{"formula": "tetragonal V-Fe-Pd compound VFePd4", "sg": "#123", "xc": "DFT (r2SCAN)", "theoretical electronic band gap [eV]": 0.00}
{"formula": "tetragonal lithium copper magnesium fluoride LiCuMgF6", "sg": "#102", "xc": "hybrid DFT (HSE06)", "theoretical electronic band gap [eV]": 4.10}
{"formula": "tetragonal CuAlGeS4", "sg": "#82", "xc": "hybrid DFT (HSE06)", "theoretical electronic band gap [eV]": 2.94}
{"formula": "Li4BeH6", "sg": "Cc", "xc": "DFT (r2SCAN)", "theoretical electronic band gap [eV]": 5.12}
{"formula": "monoclinic thallium silver indium chloride TlAgInCl6", "sg": "#5", "xc": "hybrid DFT (HSE06)", "theoretical electronic band gap [eV]": 1.10}
{"formula": "orthorhombic Sr-Zn-In compound Sr3Zn2In9", "sg": "#71", "xc": "DFT (r2SCAN)", "theoretical electronic band gap [eV]": 0.00}
{"formula": "monoclinic tin telluride Sn3Te4", "sg": "#12", "xc": "hybrid DFT (HSE06)", "theoretical electronic band gap [eV]": 0.00}
{"formula": "tetragonal Pt-Ag-Au compound PtAg6Au", "sg": "#123", "xc": "DFT (r2SCAN)", "theoretical electronic band gap [eV]": 0.00}
{"formula": "RuMo2Se4", "sg": "P1", "xc": "DFT (r2SCAN)", "theoretical electronic band gap [eV]": 0.61, "experiment": "RuMo2Se4 (Chevrel phase, R-3): band gap 1.3 eV"}
{"formula": "monoclinic barium copper gallium sulfide Ba2CuGaS4", "sg": "#11", "xc": "hybrid DFT (HSE06)", "theoretical electronic band gap [eV]": 2.45}
{"formula": "orthorhombic cesium thallium calcium chloride CsTl2CaCl5", "sg": "#71", "xc": "hybrid DFT (HSE06)", "theoretical electronic band gap [eV]": 4.98}
{"formula": "monoclinic rubidium lead neptunium telluride Rb3Pb2NpTe6", "sg": "#12", "xc": "hybrid DFT (HSE06)", "theoretical electronic band gap [eV]": 0.00}
{"formula": "rhombohedral Cs8H5F3", "sg": "#166", "xc": "hybrid DFT (HSE06)", "theoretical electronic band gap [eV]": 3.58}
{"formula": "hexagonal gold titanium nitride AuTi3N2", "sg": "#194", "xc": "hybrid DFT (HSE06)", "theoretical electronic band gap [eV]": 0.00}
{"formula": "orthorhombic silver antimony sulfide (AgSbS2)", "sg": "#62", "xc": "hybrid DFT (HSE06)", "theoretical electronic band gap [eV]": 1.96, "experiment": "AgSbS2 (miargyrite, monoclinic, Cc): band gap 1.72 eV (powder, diffuse reflectance spectroscopy)"}
{"formula": "DyPS4", "sg": "I41/acd", "xc": "hybrid DFT (HSE06)", "remark": "4f levels left out", "theoretical electronic band gap [eV]": 3.21}
{"formula": "Ba3UHf2O9", "sg": "P-3m1", "xc": "hybrid DFT (HSE06)", "theoretical electronic band gap [eV]": 2.15}
{"formula": "cubic lanthanum rhodium fluoride LaRhF6", "sg": "#225", "xc": "DFT (r2SCAN)", "theoretical electronic band gap [eV]": 2.50}
{"formula": "monoclinic europium chloride Eu4Cl9", "sg": "#15", "xc": "hybrid DFT (HSE06)", "theoretical electronic band gap [eV]": 0.00}
{"formula": "Zr5PdBi3", "sg": "P63/mcm", "xc": "DFT (r2SCAN)", "theoretical electronic band gap [eV]": 0.00}
{"formula": "orthorhombic calcium ruthenium nitride Ca7RuN6", "sg": "#60", "xc": "DFT (r2SCAN)", "theoretical electronic band gap [eV]": 0.48}
{"formula": "monoclinic Sr2CoPoO6", "sg": "#14", "xc": "hybrid DFT (HSE06)", "theoretical electronic band gap [eV]": 1.15}
{"formula": "ScSe3", "sg": "Cmcm", "xc": "hybrid DFT (HSE06)", "theoretical electronic band gap [eV]": 0.00}
{"formula": "rhombohedral V-Mo-Sn compound V3Mo3Sn2", "sg": "#155", "xc": "DFT (r2SCAN)", "theoretical electronic band gap [eV]": 0.00}
{"formula": "orthorhombic gallium monoxide (GaO)", "sg": "#71", "xc": "hybrid DFT (HSE06)", "theoretical electronic band gap [eV]": 3.11}
{"formula": "cubic Hf-Zn compound HfZn3", "sg": "#221", "xc": "DFT (r2SCAN)", "theoretical electronic band gap [eV]": 0.00}
{"formula": "monoclinic Na2GdIO6", "sg": "#14", "xc": "hybrid DFT (HSE06)", "theoretical electronic band gap [eV]": 4.57}
{"formula": "monoclinic cesium potassium thallium oxide Cs2KTlO3", "sg": "#12", "xc": "hybrid DFT (HSE06)", "theoretical electronic band gap [eV]": 2.99}
{"formula": "trigonal lithium gallium protactinium chloride LiGaPaCl6", "sg": "#163", "xc": "hybrid DFT (HSE06)", "theoretical electronic band gap [eV]": 3.36}
{"formula": "RbPaS2", "sg": "R-3m", "xc": "hybrid DFT (HSE06)", "theoretical electronic band gap [eV]": 0.00}
{"formula": "SrMg14NiO16", "sg": "Pmmm", "xc": "hybrid DFT (HSE06)", "theoretical electronic band gap [eV]": 4.73}
{"formula": "orthorhombic RbCuSb2Se4·H2O", "sg": "#62", "xc": "hybrid DFT (HSE06)", "theoretical electronic band gap [eV]": 1.00}